Calculations on a (100)-oriented surface of SrS3 in No. 41 (slab thickness = 13.5 Å) with HISS yield a theoretical smallest direct gap of 2.687 eV.
With HSE, we obtain for a (110)-oriented surface of MgZrNi2Bi2 in No. 122 (slab thickness = 4.4 Å) a theoretical smallest direct gap of 0.730 eV.
With HSEsol, we obtain for a (100)-oriented surface of ordered Cd0.8Hg0.2Se0.2Te0.8 in No. 44 (slab thickness = 9.1 Å) a theoretical smallest direct gap of 1.884 eV.
With r²SCAN, we obtain for a (001)-oriented surface of LaCoO3 in No. 62 (slab thickness = 5.4 Å) a theoretical smallest direct gap of 0.524 eV. In the lab, bulk LaCoO3 (R-3c) shows a band gap of 0.3 eV (at an unstated temperature, by optical conductivity).
With rVV10, we obtain for a sheet of W3Mo2S5Se5 in Cm (2 layers) a theoretical smallest direct gap of 1.451 eV.
Calculations on a (100)-oriented surface of ordered CdS0.6Te0.4 in No. 44 (slab thickness = 6.5 Å) with DFT-LDA yield a theoretical smallest direct gap of 1.573 eV.
Calculations on a (11-20)-oriented surface of PbHfO3 in No. 148 (slab thickness = 11.0 Å) with r²SCAN yield a theoretical smallest direct gap of 3.882 eV. When bulk PbHfO3 (perovskite, Pbam) is measured, the band gap is 3.4 eV (optical measurement).
With HSE12, we obtain for the (10-10) surface of Zn3SeTe2 in P63mc (7.2 Å film) a theoretical smallest direct gap of 2.707 eV.
With HISS+SOC, we obtain for a (11-20)-oriented surface of RbLi2SbBr6 in No. 148 (slab thickness = 10.3 Å) a theoretical smallest direct gap of 3.691 eV.
With HSE12s, we obtain for a (010)-oriented surface of orthorhombic BeSiN2 (slab thickness = 5.7 Å) a theoretical smallest direct gap of 5.552 eV.
With rVV10, we obtain for a sheet of HfPt4S4Se6 in Cm (1 layer) a theoretical smallest direct gap of 0.643 eV.
Calculations on the (11-20) surface of KLi2LuSb2 in P-3m1 (11.5 Å film) with r²SCAN yield a theoretical smallest direct gap of 1.315 eV.
With r²SCAN, we obtain for a (11-20)-oriented surface of ordered Mg0.2Cd0.8Te in No. 160 (slab thickness = 6.9 Å) a theoretical smallest direct gap of 2.085 eV.
With mTASK, we obtain for a (001)-oriented surface of ordered Ge0.4Si0.6 in No. 15 (15.5 Å layer with hydrogen surface passivation) a theoretical smallest direct gap of 2.124 eV.
Calculations on PbSnS2 in No. 14 with HISS yield a theoretical smallest direct gap of 1.804 eV.
Calculations on a (010)-oriented surface of beta-NaGaO2 (slab thickness = 3.6 Å) with HSE03 yield a theoretical smallest direct gap of 3.509 eV.
Calculations on a (110)-oriented surface of BeZnS2 in No. 122 (slab thickness = 5.4 Å) with HSE yield a theoretical smallest direct gap of 3.693 eV.
With HISS, we obtain for a (100) thin film of AgBS2 (roughly 13 angstroms thick, using the ordered phase's crystallographic axes) a theoretical smallest direct gap of 2.792 eV.
With HSE, we obtain for the (0001) surface of Ca3InN3 in P63/m (7.5 Å film) a theoretical smallest direct gap of 1.921 eV.
Calculations on the (110) surface of LaInOSe2 in Aem2 (10.6 Å film) with HSE yield a theoretical smallest direct gap of 2.590 eV.
Calculations on gamma-InSe in R3m with r2SCAN+D4 yield a theoretical smallest direct gap of 0.839 eV. Measurements on it find a smallest direct gap of 1.35 eV (rhombohedral).
With HSE06+D3(BJ), we obtain for a 2D sheet of Bi2In2Sb2Te9 in No. 8 (1-layer-thick film) a theoretical smallest direct gap of 0.670 eV.
With HISS, we obtain for a (10-10)-oriented surface of CaSb in No. 194 (slab thickness = 8.2 Å) a theoretical smallest direct gap of 1.202 eV.
Calculations on a (11-20)-oriented surface of AcGaF6 in No. 166 (slab thickness = 7.1 Å) with HISS yield a theoretical smallest direct gap of 9.623 eV.
Calculations on a sheet of InSbS2Se in P21/m (2 layers) with rVV10 yield a theoretical smallest direct gap of 1.326 eV.
Calculations on a (100)-oriented surface of SrPSe3 in No. 14 (slab thickness = 11.5 Å) with HSE yield a theoretical smallest direct gap of 3.015 eV.
With N12, we obtain for the (110) surface of MgHgTe2 in I-42d (11.4 Å film) a theoretical smallest direct gap of 1.370 eV.
With HSE, we obtain for the (100) surface of CdHg2ZnS4 in I-42m (14.3 Å film) a theoretical smallest direct gap of 1.649 eV.
Calculations on Li3TaO4 in No. 12 with GGA-PBEsol yield a theoretical smallest direct gap of 2.708 eV. Measurements on Li3TaO4 (alloy, Fm-3m) find a smallest direct gap of 4.95 eV (diffuse reflectance).
Calculations on a (100)-oriented surface of ordered In0.8Ga0.2P in No. 82 (slab thickness = 9.1 Å) with HSE03 yield a theoretical smallest direct gap of 1.602 eV. Experiment gives bulk In0.8Ga0.2P (alloy, F-43m) a band gap of 1.54 eV (single crystal, 300 K, direct, absorption).
Calculations on a (100) thin film of BeCN2 (roughly 9 angstroms thick, using the ordered phase's crystallographic axes) with HSE yield a theoretical smallest direct gap of 5.521 eV.
Calculations on a (100)-oriented surface of YWN3 in No. 40 (slab thickness = 5.6 Å) with HSEsol yield a theoretical smallest direct gap of 2.628 eV.